First-principles data

| Formula | Space group | System | Method | Remark | Result | measured |
|---|---|---|---|---|---|---|
| Ba₂PdGe | R3m, #160 | - | HSE06 hybrid DFT | - | computed E_g 0.00 eV | - |
| Y₂CuTe | - | thin (010)-oriented layer, thickness: approx. 11 Å, indexing: ordered cell, substitution: Se for outermost Te | vdW-DF | - | WF 3.31 eV | - |
| Pd₇InGe₂ | I4/mmm, #139 | (100) face, 6.0 Å thick layer | r2SCAN meta-GGA | - | WF 4.75 eV | - |
| MgLa₂NbO₆ | R3̄, #148 | - | HSE06 hybrid DFT | - | D(E) averaged from about 0.4 eV below to about 0.4 eV above E_F 0.244 states/eV per atom | - |
| CsHg₂TlSe₄ | I222, #23 | - | LAK | - | 50th-percentile optical transition energy 4.312 eV | - |
| Ti2InN | P63/mmc | (10-10) surface, 7.9 Å film | HISS | doubtful: it includes the strain energy of another functional's geometry | E_surf 2.40 J/m2 | - |
| MoAl | P4/nmm, #129 | - | vdW-DF-cx | doubtful: it includes the strain energy of another functional's geometry | formation enthalpy -0.21 eV atom⁻¹ | - |
| KHS (potassium hydrosulfide) | R3m, #160 | (112̄0) face, 9.8 Å thick layer | HSE06 hybrid DFT | - | E_surf 0.20 J/m2 | - |
| Ag₂AlTe₃ | Cc, #9 | - | WC | - | D(E) averaged from about 0.4 eV below to about 0.4 eV above E_F 0.488 states/eV per atom | - |
| Pt2PdAu9 | P4/mmm | - | HSE06 hybrid DFT | - | D(E) averaged from about 0.4 eV below to about 0.4 eV above E_F 0.274 states/eV per atom | - |
| Ba₄PI₅ | C2/m, #12 | - | DFT (PBEsol) | - | computed E_g 1.61 eV | - |
| Hf₄Cu₄Sn₂Si₂As₃P | Fmm2, #42 | - | HSE06 hybrid DFT | - | computed E_g 0.00 eV | - |
| Ca₂ZnO₃ | Immm, #71 | (100) face, 9.7 Å thick layer | LDA+U | - | VBM depth below vacuum 4.29 eV | - |
| CsCl-type MnPd | - | point defect Cu_Mn, substitution level 1/16 | DFT (PBEsol) | - | D(E) averaged from about 0.4 eV below to about 0.4 eV above E_F 0.618 states/eV per atom; spin polarization near the Fermi level -3.54 %; total spin moment per cell 4.736 μB; largest local magnetic moment (spin contribution) 3.866 μB | - |
| arsenopyrite-type FeAsSe | - | (010) face, 5.8 Å thick layer | SevenNet-l3i5 (machine-learned potential) | - | E_surf 0.89 J/m2 | - |
| SrPtGa₃ | Cmcm, #63 | (100) face, 12.6 Å thick layer | HSEsol | doubtful | D(E) averaged from about 0.2 eV below to about 0.2 eV above E_F 0.313 states/eV per atom | - |
| Ga₂NP | Cm, #8 | neutral point defect Liᵢ, periodic cell with 24 atoms | DFT (PBEsol) | - | D(E) averaged from about 0.4 eV below to about 0.4 eV above E_F 0.137 states/eV per atom | - |
| Fe₂Co₂Al₇ | C2/m, #12 | (010) face, 11.1 Å thick layer | DFT (PBEsol) | - | D(E) averaged from about 0.2 eV below to about 0.2 eV above E_F 0.650 states/eV per atom; spin polarization near the Fermi level -6.77 %; largest local magnetic moment (spin contribution) 1.173 μB | - |
| In₂Ga₂BAs₅ | R3m, #160 | (112̄0) face, 6.0 Å thick layer | HSE06 hybrid DFT | - | CBM depth below vacuum 4.27 eV | - |
| Ta₁₂IrRh₃ | Fm3̄, #202 | - | DFT (PBEsol) | - | volume 16.7 A^3/atom | - |
| In5AlAs2Sb4 | Pm | neutral In vacancy (site 4 of 5), 24-atom cell, from the pure elements | DFT-LDA | doubtful: it includes the strain energy of another functional's geometry | formation enthalpy 3.17 eV | - |
| GaS | Cmcm | - | vdW-DF2 | - | computed E_g 1.47 eV | GaS (2H beta layered hexagonal, P63/mmc): band gap = 2.58 eV (300 K, optical absorption) |
| Co₃AuSb₁₂ | R3̄, #148 | neutral point defect Au_Sb (next to 2 Co), periodic cell with 32 atoms | SCAN+rVV10 | - | D(E) averaged from about 0.4 eV below to about 0.4 eV above E_F 0.345 states/eV per atom | - |
| Ag₂TeO₃ (silver tellurite) | P2₁/c, #14 | (001) face, 3.6 Å thick layer | HSE06 hybrid DFT | - | computed E_g 3.12 eV | - |
| SrNiTeO₆ | P312, #149 | (112̄0) face, 10.0 Å thick layer | SCAN+rVV10 | doubtful: the cells may be in different spin or electronic states, so their differences needn't come from the stated change | VBM depth below vacuum 6.41 eV | - |
| chalcopyrite CuBSe₂ | I4̄2d, #122 | point defect I_Se, substitution level 1/16 | HSE06 hybrid DFT | - | computed energy of the lowest unoccupied state relative to the highest occupied state 0.998 eV; total spin moment per cell 1 μB; largest local magnetic moment (spin contribution) 0.226 μB | - |
| SnMoSe₄ | Cm, #8 | isolated sheet, 2L | mBEEF | - | WF 5.72 eV | - |
| YSc₂Pd₄In | R3̄m, #166 | neutral point defect Sc_Y, periodic cell with 32 atoms | r2SCAN meta-GGA | - | D(E) averaged from about 0.4 eV below to about 0.4 eV above E_F 0.566 states/eV per atom | - |
| Cu₄Zn₅ | I4/mmm, #139 | - | OFR2 | doubtful: it includes the strain energy of another functional's geometry | formation enthalpy -0.07 eV atom⁻¹ | - |
| Pt₅Ni₃ | P4/mmm, #123 | point defect Cu_Ni (site 2 of 2), 16.7% Cu-doped | r2SCAN meta-GGA | - | D(E) averaged from about 0.4 eV below to about 0.4 eV above E_F 0.888 states/eV per atom; spin polarization near the Fermi level -44.58 %; total spin moment per cell 8.204 μB; largest local magnetic moment (spin contribution) 1.073 μB | - |
| Nb₃MoCN₂ | Immm, #71 | (010) face, 10.9 Å thick layer | PET-OMat-S (machine-learned potential) | - | E_surf 1.43 J/m2 | - |
| ordered CdS₀.₅Se₀.₅ | Pmmn, #59 | (100) face, 3.9 Å thick layer | rMS-RPBEl | - | VBM depth below vacuum 5.23 eV | - |